Cs₂BaEuBr₆ (P2₁/c) by PBE => magnetic moment per atom 0.70 μB/atom
LiMgVO₄ (Cmcm) by HSE06 => calculated minimum direct energy gap 5.21 eV [observed: band gap 3.43 eV (powder, UV-Vis diffuse reflectance)]
MoF₄ (Fddd) by r2SCAN+rVV10 => formation energy per atom -2.63 eV per atom
SrPr3IrP3 (R-3m) by PBEsol => atomic volume 27.3 Å³ per atom